DFT results

Formula; Symmetry; Functional; a-axis lattice constant [Å]; c-axis length [Å]; measured
tetragonal PtHg2; P4/mmm, tetragonal; r2SCAN+rVV10; 4.725; 2.946; a = 4.68, c = 2.91 Å
tetragonal K2Ce(PO4)2; I4_1/amd, tetragonal; HSEsol; 6.780; 17.608; a = 7.032, c = 16.68 Å (diffraction)